r2SCAN+rVV10 predicts that TcBr3 (technetium tribromide) (Pmmn) has a V/N of 27.3 Å³/atom. As measured, it has a volume of 26.39 Å³/atom (149 K, diffraction). r²SCAN predicts that Rb4AgAu4Zn (C2/m) has a V/N of 33.2 Å³/atom. r2SCAN+rVV10 predicts that H30Si14C6O25 (P321) has a V/N of 12.5 Å³/atom. r²SCAN gives Gd3B2N4 (Immm) a V/N of 12.4 Å³/atom.